{"formula": "tetragonal NbMo11Al4", "sg": "I-42m", "xc": "WC", "electronic density of states near the Fermi level (within about 0.4 eV) [states/eV per atom]": 0.426}
{"formula": "monoclinic ordered HfS1.4Se0.6", "sg": "Cm", "case": "two-dimensional structure, 1L nanosheet", "xc": "r²SCAN+D3(BJ)", "remark": "doubtful", "electron effective mass m* [m0]": 0.43}
{"formula": "(101) tetragonal V5RhPt4 surface", "sg": "P4/mmm", "case": "film thickness 10.6 Å", "xc": "AM05", "remark": "doubtful: it includes the strain energy of another functional's geometry", "surface energy per unit area [J/m²]": 3.11}
{"formula": "rhombohedral TiSe2", "sg": "R-3m", "xc": "HSE06+D3(BJ)", "electronic density of states near the Fermi level (within about 0.2 eV) [states/eV per atom]": 0.101}
{"formula": "Ag4Cu", "sg": "Pmmm", "case": "(110) surface, 6.8 Å film", "xc": "SevenNet-l3i5 (machine-learned potential)", "surface energy per unit area [J/m²]": 0.73}
{"formula": "monoclinic Cs2K2NiO4", "sg": "Cm", "xc": "optPBE-vdW", "remark": "doubtful: it includes the strain energy of another functional's geometry", "ΔHf [eV/atom]": -1.24}
{"formula": "orthorhombic BaSi2", "sg": "Pnma", "case": "Au substituting for Si (site 1 of 3), 1 in 32", "xc": "PBEsol", "remark": "doubtful", "calculated largest gap near EF [eV]": 0.328, "experiment": "undoped BaSi2 (Pnma): band gap = 1.24 eV (diffuse reflectance)"}
{"formula": "cubic ScFe4Ga", "sg": "F-43m", "case": "tungsten-for-scandium substitution, substituted fraction x = 1/4", "xc": "PET-OMat-S (machine-learned potential)", "substitutional energy [eV]": 1.06}
{"formula": "Mg4Zn11FeSe8Te8", "sg": "P3m1", "xc": "r2SCAN", "maximum local spin moment [Bohr magnetons]": 3.401}
{"formula": "PtCo8", "sg": "I4/mmm", "xc": "PBEsol", "magnetic moment per atom [μB/atom]": 1.49}
{"formula": "Cu7Al6", "sg": "R-3m", "case": "Co substituting for Cu (12-fold site), 1 in 28", "xc": "PBEsol", "remark": "doubtful", "substitutional energy [eV]": -0.44}
{"formula": "monoclinic NbV2Cr", "sg": "C2/m", "xc": "r2SCAN", "electronic density of states near the Fermi level (within about 0.4 eV) [states/eV per atom]": 1.106, "isotropic shear modulus μ (Hill approximation) [GPa]": 46.51, "VRH Young's modulus [GPa]": 129.5, "energy of mixing ΔE_mix (reference states: V3Cr and Nb3Cr, both in space group Immm) [meV per atom]": 33.33, "νH": 0.392, "isotropic aggregate VP [km/s]": 5.983}
{"formula": "tetragonal Sr2MgIn7", "sg": "P-4m2", "case": "tin-for-indium substitution (site 2 of 5), substituted fraction x = 1/28", "xc": "optB88-vdW", "electronic density of states near the Fermi level (within about 0.4 eV) [states/eV per atom]": 0.316}
{"formula": "(11-20) rhombohedral CoPtNiSi3 surface", "sg": "R3m", "case": "film thickness 7.4 Å", "xc": "BLYP", "remark": "doubtful: the cells may differ in a second way, such as a distortion that only some of them made, so their differences needn't come from the stated change", "work function Φ [eV]": 4.53}
{"formula": "(110) orthorhombic Ba3Au3Ag2 surface", "sg": "Cmcm", "case": "film thickness 8.8 Å", "xc": "SG4", "electronic density of states near the Fermi level (within about 0.2 eV) [states/eV per atom]": 0.588}
{"formula": "(100) monoclinic ordered AgIn0.5Ga0.5SeTe surface", "sg": "C2", "case": "film thickness 15.6 Å", "xc": "r²SCAN+D4", "remark": "doubtful: it includes the strain energy of another functional's geometry", "surface energy per unit area [J/m²]": 0.65}
{"formula": "tetragonal Mg2ZrFeRh4", "sg": "P4/mmm", "case": "copper-for-magnesium substitution (site 1 of 2), substituted fraction x = 1/8", "xc": "r2SCAN", "substitutional energy [eV]": 1.30}
{"formula": "(100) monoclinic Ba2Cu2O3 surface", "sg": "C2/m", "case": "film thickness 19.4 Å", "xc": "r2SCAN", "electron affinity [eV]": 1.37}
{"formula": "TaTe2H", "sg": "R3m", "case": "Bi substituting for Te (site 2 of 2), 1 in 32", "xc": "LDA", "remark": "doubtful: it includes the strain energy of another functional's geometry", "substitutional energy [eV]": 1.67}
{"formula": "trigonal KBaSb", "sg": "P31m", "case": "neutral interstitial barium, 27-atom supercell, elemental reference states", "xc": "MACE-MPA-0 (machine-learned potential)", "formation enthalpy [eV]": 1.13}
{"formula": "(11-20) rhombohedral Fe3Ni5 surface", "sg": "R3m", "case": "film thickness 3.7 Å", "xc": "PBEsol", "magnetic moment per atom [μB/atom]": 1.51}
{"formula": "orthorhombic Al7As5Sb2", "sg": "Imm2", "xc": "MS1", "calculated largest gap near EF [eV]": 1.021, "calculated highest occupied to lowest unoccupied eigenvalue gap [eV]": 1.021}
{"formula": "Te2As2S", "sg": "P-1", "case": "sheet, 2 layers", "xc": "r²SCAN+D3(BJ)", "calculated energy gap [eV]": 0.35}
{"formula": "monoclinic Ba2HgPSb", "sg": "P21/m", "xc": "r2SCAN", "calculated direct band gap [eV]": 0.545}
{"formula": "(100) orthorhombic ZrNi5B2 surface", "sg": "Immm", "case": "film thickness 8.4 Å", "xc": "HISS", "work function Φ [eV]": 4.37}
{"formula": "CoNiCu3", "sg": "Cm", "xc": "AM05", "electronic density of states near the Fermi level (within about 0.4 eV) [states/eV per atom]": 0.885, "DOS spin polarization near EF [%]": -38.39, "maximum local spin moment [Bohr magnetons]": 1.544}
{"formula": "(110) monoclinic Y6AsN2S2 surface", "sg": "C2/m", "case": "film thickness 5.3 Å", "xc": "r²SCAN+D3(BJ)", "surface energy per unit area [J/m²]": 1.34}
{"formula": "ordered GaTe0.25Se0.25S0.5", "case": "neutral sulfur antisite on the selenium site in a sheet, 32-atom supercell, elemental reference states", "xc": "PBEsol", "formation enthalpy [eV]": -0.15}
{"formula": "rhombohedral Sr2RuCuO6", "sg": "R3", "xc": "optB88-vdW", "remark": "doubtful: it includes the strain energy of another functional's geometry", "ΔHf [eV/atom]": -2.04}
{"formula": "tetragonal Ta2NbAl9", "sg": "I4/mmm", "case": "neutral aluminum antisite on the niobium site, simulation box of 48 atoms", "xc": "AM05", "electronic density of states near the Fermi level (within about 0.4 eV) [states/eV per atom]": 0.273}
{"formula": "(001) orthorhombic Ni4Al surface", "sg": "Imma", "case": "film thickness 11.9 Å", "xc": "PBEsol", "magnetic moment per atom [μB/atom]": 0.17}
{"formula": "orthorhombic AgGaS2", "sg": "Pna21", "xc": "rev-vdW-DF2", "remark": "doubtful: it includes the strain energy of another functional's geometry", "ΔHf [eV/atom]": -0.58, "experiment": "AgGaS2 (I-42d): formation enthalpy = -302.8 kJ/mol (298 K, EMF)"}